| Formula | Symmetry | System | Method | Calculated band gap [eV] | experiment |
|---|---|---|---|---|---|
| ordered Na0.5Li0.5Ga | Cmcm | spin polarisation off | r2SCAN+rVV10 | 0.00 | - |
| CsSbTeO6 | Imma | start: r²SCAN | GW (G0W0 from r2SCAN) | 3.34 | - |
| Al3BC | Pnma | - | HSE06 | 1.01 | - |
| PbSn7O16 | Cmmm | - | HSE06 | 2.35 | - |
| Li7Mg6Pd6AgSn7 | R3 | - | r2SCAN+rVV10 | 0.00 | - |
| Cu4Ge3O8 | R-3m | - | HSE06 | 2.03 | - |
| Rb2PbZnS4 | I-42m | - | DD-r2SCANH with spin-orbit coupling | 2.87 | - |
| K3NaO | Pm-3m | - | HSE06 | 0.07 | - |
| Mg5Ni5Sb | P3m1 | - | r²SCAN | 0.00 | - |
| ordered In0.5Ga0.5S | Pnma | - | HSE06 | 2.42 | - |
| indium monosulfide | C2/m | - | HSE06 | 2.23 | InS (Pnnm): band gap 1.9 eV (single crystal, 300 K, optical measurements) |
| tetragonal germanium dioxide | - | - | DD-RSH-CAM with spin-orbit coupling | 5.13 | band gap 4.68 eV (rutile, 10 K, optical absorption) |
| KBaPbTaO6 | F-43m | - | G0W0 with spin-orbit coupling | 3.53 | - |
| half-Heusler zirconium nickel tin | - | - | r²SCAN | 0.61 | band gap 0.45 eV (half-Heusler, single crystal, optical reflectivity with Kramers-Kronig analysis) |
| niobium oxide dibromide | C2 | - | vdW-DF-cx | 0.77 | - |
| wurtzite-derived Zn3WN4 | - | - | HSE06 | 3.83 | band gap 4.0 eV (powder, diffuse reflectance) |
| TaRuOsIn | F-43m | - | r2SCAN+rVV10 | 0.00 | - |
| BaLaMgTaO6 | C2/m | - | HSE06 | 5.66 | - |
| Be12Sn2O15 | P3m1 | - | r²SCAN | 3.52 | - |
| BiAsTe2S | R3m | - | HSE06 | 0.94 | - |
| BaGa2Al2 | I4/mmm | - | r²SCAN | 0.00 | - |
| Sb2S5 | Ama2 | - | r2SCAN+rVV10 | 1.22 | - |
| ordered Hf0.5Ti0.5O2 | P21/c | - | r²SCAN | 3.23 | Hf0.5Ti0.5O2 (orthorhombic, Pbcn): optical gap 3.42 eV (nanostructure, nanocrystalline sputtered film, allowed indirect transition, optical transmission) |
| Ca2PbSiO4I2 | P-1 | - | HSE06 | 4.68 | - |
| K3Y2ScS6 | C2 | - | r²SCAN | 2.50 | - |
| Rb2MgBr4 | I4/mmm | - | HSE06 | 5.04 | - |
| Li5Si2B12 | P21/m | - | HSE06 | 0.00 | - |
| Ta3BC2 | Cmcm | - | r²SCAN | 0.00 | - |
| ThZr2N4 | Fd-3m | - | r2SCANh | 1.40 | - |
| SiO2S | R-3m | - | HSE06 | 4.03 | - |
| HfBeB | P-6m2 | - | r2SCAN+rVV10 | 0.00 | - |
| Mg3Al8Si3P14 | Pm | - | PBEsol | 1.67 | - |